Simulation summary

## Cd3S2Te (P3m1, no. 156), (0001) biaxial strain, ε = -2%
DFT (LDA) results
remark: without LO-TO splitting
top optical phonon: 305 cm-1

## Nb3SnC2Ge2 (P3m1, no. 156)
PET-OMAD-S (machine-learned potential) results
volume: 17.4 Å³/atom

## NbTeSe, 2D sheet
WC results
density of states within about 0.2 eV of the Fermi level: 1.035 states/eV per atom

## AsSb3Se3Te3 (Cm, no. 8)
PBE+D3(BJ) results
shortest distance from As to its first shell of neighbours: 2.570 Å
longest distance from As to its first shell of neighbours: 2.673 Å

## SnSi2 (I-4m2, no. 119), (110) biaxial strain, ε = +0.8%
DFT-r2SCAN results
calculated band gap: 0.41 eV

## Zr3HfO8 (I-42m, no. 121), (110) biaxial strain, ε = -0.8%
DFT-PBE results
strain normal to the (110) plane: 0.616 %

## PdTe2 (Pa-3, no. 205)
DFT-PBE results
energy of formation: -0.30 eV/atom
expt.: PdTe2 (P-3m1): formation enthalpy -0.2617 eV/atom (298.15 K, solution calorimetry)

## tetragonal Ruddlesden-Popper Sr3Hf2O7 (I4/mmm)
MACE-MPA-0+D3(BJ) (machine-learned potential) results
volume: 14.7 Å³/atom

## Sc3La4LuSi4 (C2/m, no. 12), [001] axis strained uniaxially by +1%
DFT-PBEsol results
density of states within about 0.4 eV of the Fermi level: 1.093 states/eV per atom
energy relative to the unstrained cell: 0.818 meV/atom
uniaxial stress, positive in tension: 1.132 GPa

## Cd2MgTe3 (P3m1, no. 156), [11-20] axis strained uniaxially by +2.4%
MACE-MPA-0 (machine-learned potential) results
volume: 36.3 Å³/atom

## Ni2Mn3Si (Fd-3m, no. 227), (001)-plane biaxial strain: +1.5%, cell clamped out of plane
r2SCAN+rVV10 results
net moment: 1.95 μB/atom

## Sn2PbBaO6 (Pmm2, no. 25)
DFT-PBEsol results
remark: without LO-TO splitting
top optical phonon: 682 cm-1

## HfCa4O6 (R-3c, no. 167)
SevenNet-0 (machine-learned potential) results
lowest optical phonon at the zone centre (negative if imaginary): 85.68 cm⁻¹

## ZrGeO4 (P21)
DFT-PBE results
elastic Debye temperature: 472.7 K

## TiZr2Sr3O9 (Cmmm, no. 65), +1.5% shear deformation between [010] and [100]
PBE0+D3(BJ)-ATM results
calculated smallest direct gap: 5.221 eV

## AlGaSb2 (Cm, no. 8)
DFT-PBEsol results
remark: doubtful
mean electron mass: 0.13 m_e

## GdYP2 (R-3m)
DFT-r2SCAN results
net moment: 1.75 μB/atom

## Cs2MnFeS4 (Imm2), -1% biaxial strain in the (001) plane
DFT-PBE results
remark: not the ground state
calculated band gap: 0.00 eV

## Al3GaN4 (Pm, no. 6), (010) biaxial strain, ε = -1%
HSE06@PBE results
calculated band gap: 4.98 eV
expt.: Al0.75Ga0.25N (alloy, wurtzite, P63mc): band gap 5.25 eV (film, 300 K, deep-UV photoluminescence)

## ZrTa5C3Si3 (Cm, no. 8)
SevenNet-0 (machine-learned potential) results
energy of formation: -0.55 eV/atom

## Ge2SiN4 (Cc, no. 9), [010] axis strained uniaxially by -1%
DFT-r2SCAN results
remark: doubtful
hole mass (harmonic mean over directions): 1.390 m_e

## PdFe5 (P-3m1, no. 164)
DFT-PBE results
density of states within about 0.2 eV of the Fermi level: 1.011 states/eV per atom
spin polarisation near the Fermi level: -62.57 %
largest spin moment on one atom: 2.804 μB

## GaLa3N4 (Pm-3m, no. 221)
DFT-PBEsol results
bulk modulus: 130 GPa

## VNbS2Se2 (P3m1, no. 156), 1.5 GPa
PBE+D3(BJ) results
density of states within about 0.2 eV of the Fermi level: 0.609 states/eV per atom
spin polarisation near the Fermi level: -6.23 %
largest spin moment on one atom: 0.769 μB